First-principles data

formula; space group; system; functional; remark; result; experimental value
Cs2GeCl6; Fm-3m; (111) surface, 17.7 Å film; DFT-r2SCAN; -; electron affinity 4.17 eV; -
ordered PtS0.5SeTe0.5; P3m1, trigonal; -; r²SCAN+D3(BJ); -; formation energy -0.42 eV per atom; -
BAs (boron arsenide); -; film, in (110) orientation,, t ≈ 14 Å, outermost As atoms replaced with Sb; DFT-PBEsol; -; density of states within about 0.2 eV of the Fermi level 0.061 states/eV per atom; -
AgBr4Ga; C2/m, monoclinic; -; PET-OMat-S+D3(BJ) (machine-learned potential); -; "shear modulus (Hill average) 9.12 GPa; Young's modulus (Hill average) 23.85 GPa"; -
BaSi2 (barium disilicide); P6/mmm, hexagonal; (11-20) slab, 6.1 Å thin film; DFT-PBE; -; density of states within about 0.2 eV of the Fermi level 0.452 states/eV per atom; -
(11-20) ordered Sc0.5Al0.5N surface; P3m1, trigonal; 10.0 Å thin film; DFT-r2SCAN; doubtful: it includes the strain energy of another functional's geometry; surface energy 1.50 J/m²; -
(11-20) CuPt-ordered In0.5Ga0.5P surface; -; 7.9 Å thin film; DFT-PBEsol; -; calculated smallest direct gap 0.976 eV; bulk In0.5Ga0.5P (CuPt-ordered, R3m): band gap 1.85 eV (298 K, ordered alloy, smallest gap observed)
BiTeI (bismuth telluroiodide); P3m1, trigonal; free-standing 2D crystal, 3 layers thick; DFT (LDA); doubtful; ionization potential 4.82 eV; -
Ga3AlN3P; Cm; Zn substituting for Ga (site 3 of 3), 5.56% Zn; DFT-r2SCAN; -; "lattice constant a 12.41 Å; lattice constant b 3.277 Å; lattice constant c 5.802 Å; mean distance from the doped site to its 4 nearest neighbours 2.117 Å; change in volume per atom -0.513 %"; -
ordered Mg0.5Zn0.5SiO3; Cm, monoclinic; -; DFT-PBEsol; -; volume 9.5 Å³ per atom; -
AsCa3Cl3; Pm-3m, cubic; neutral Cl monovacancy (VCl), calculated in a cell of 28 atoms; DFT-r2SCAN; -; "net spin moment of the cell 0.999 μB; largest spin moment on one atom 0.032 μB"; -
ordered Sn0.5Ge0.5O2; Pnc2, orthorhombic; neutral Ge-on-Sn antisite defect (GeSn), calculated in a cell of 24 atoms; DFT-r2SCAN; -; "calculated widest gap near the Fermi level 1.719 eV; calculated gap between filled and empty levels 1.719 eV"; -
BaI2OSr; Ima2, orthorhombic; -; MACE-MPA-0 (machine-learned potential); -; bulk modulus 26 GPa; -
AlSe4V; P2/m, monoclinic; free-standing 2D crystal, 2 layers thick; DFT (LDA); -; work function 5.76 eV; -
ordered Ge0.75Si0.25O2; C2, monoclinic; neutral Ge monovacancy (VGe) (site 2 of 2), calculated in a cell of 24 atoms; DFT-r2SCAN; -; "net spin moment of the cell 4 μB; largest spin moment on one atom 0.848 μB"; -
ordered BaZr0.5Ti0.5O3; Fm-3m, cubic; substitutional Pb impurity at the Ba site (PbBa), site fraction 1/8; PW91; -; substitution energy 4.47 eV; -
SrHBr (strontium hydride bromide); P4/nmm, tetragonal; (100) slab, 8.4 Å thin film; HSE06@PBE; -; ionization potential 6.14 eV; -
NaAu3; Fm-3m; -; PET-OMat-S (machine-learned potential); doubtful: the cell and its end members may not have kept one structure; energy of mixing from Au and Na in the Im-3m structure -153.2 meV/atom; -
ordered Hf0.5Ti0.5N; P-6m2, hexagonal; neutral N monovacancy (VN), calculated in a cell of 36 atoms; DFT-PBE; -; "mean outward shift of the defect site's first shell of neighbours 0.041 Å; largest shift of a host atom 0.129 Å"; -
CoO2Pd delafossite; -; -; DFT-PBE; -; formation energy -0.84 eV per atom; -
VPtSi; F-43m; (110) surface, 4.1 Å film; DFT-PBE; doubtful; "density of states within about 0.2 eV of the Fermi level 0.541 states/eV per atom; spin polarisation near the Fermi level 33.77 %"; -
PdS6Ta2; -; free-standing 2D crystal; PET-OMAD-S (machine-learned potential); -; formation energy -0.91 eV per atom; -
L12 MnNi3; Pm-3m; -; DFT-PBE; -; "lattice constant a 3.567 Å; density 8.456 g/cm³; mean distance to the nearest neighbour 2.522 Å; shortest distance between two atoms 2.522 Å"; a = 3.58 Å (cP4)
CGePb2; R3m, rhombohedral; -; PBE+D3; doubtful: it includes the strain energy of another functional's geometry; formation energy 0.98 eV per atom; -
Li2MgAg4Zn; R-3m; -; DFT-r2SCAN; doubtful: it includes the strain energy of another functional's geometry; formation energy -0.16 eV per atom; -
(0001) corundum-type vanadium(III) oxide surface; -; 7.2 Å thin film; DFT-PBE; -; calculated band gap 0.00 eV; bulk V2O3 (monoclinic, antiferromagnetic insulator, C2/c): band gap 0.75 eV (single crystal, optical conductivity)
CdSe; Fm-3m; (001) surface, 17.2 Å film; PW91; doubtful: it includes the strain energy of another functional's geometry; surface energy 0.23 J/m²; -
O3Sn2Zn; P21/m, monoclinic; -; PBE+D3(BJ); -; hole mass (harmonic mean over directions) 0.836 m_e; -
TiSeTe; P-6m2; P substituting for Te, 1 in 8; rev-vdW-DF2; -; density of states within about 0.4 eV of the Fermi level 0.703 states/eV per atom; -
Li2NbO6Os; R-3, rhombohedral; -; DFT (LDA); -; net magnetic moment 0.00 μB per atom; -
hcp nickel; P63/mmc, hexagonal; -; DFT-PBE; doubtful; net magnetic moment 0.59 μB per atom; Ni (Fm-3m): saturation moment per atom 0.606 μB (extrapolated to 0 K)
Pd (palladium); -; film, in (10-10) orientation,, t ≈ 14 Å, outermost Pd atoms replaced with Ru; DFT-PBE; -; "mean distance to the nearest neighbour 2.714 Å; height between the outermost atoms 12.47 Å; distance from a replaced site to the nearest atom of the rest of the film 2.617 Å"; -